1. Fr2MoAgCl6 [Fm-3m]: optPBE-vdW cell volume per atom 29.2 Å³/atom
2. Ni2GeSi [Pmn21]: PET-OMat-S (machine-learned potential) VRH shear modulus G 57.02 GPa, Young's modulus (Voigt–Reuss–Hill average) 151.7 GPa, Poisson's ratio ν_H in the Hill approximation 0.330, polycrystalline P-wave velocity 5.649 km/s, speed of sound (shear waves, polycrystal) 2.846 km/s, θ_D^el 405.5 K
3. ordered Ta0.25Nb0.75As0.5P0.5 [Cm]: WC cell volume per atom 16.4 Å³/atom
4. Cs3Bi2Br9 [P-3m1], -3% biaxial strain in the (0001) plane: DD-r2SCANH calculated minimum vertical band gap 4.373 eV [expt.: Cs3Bi2Br9 (P-3m1): optical gap 2.84 eV (at the exciton peak, at room temperature, by spectroscopic ellipsometry, on a single crystal)]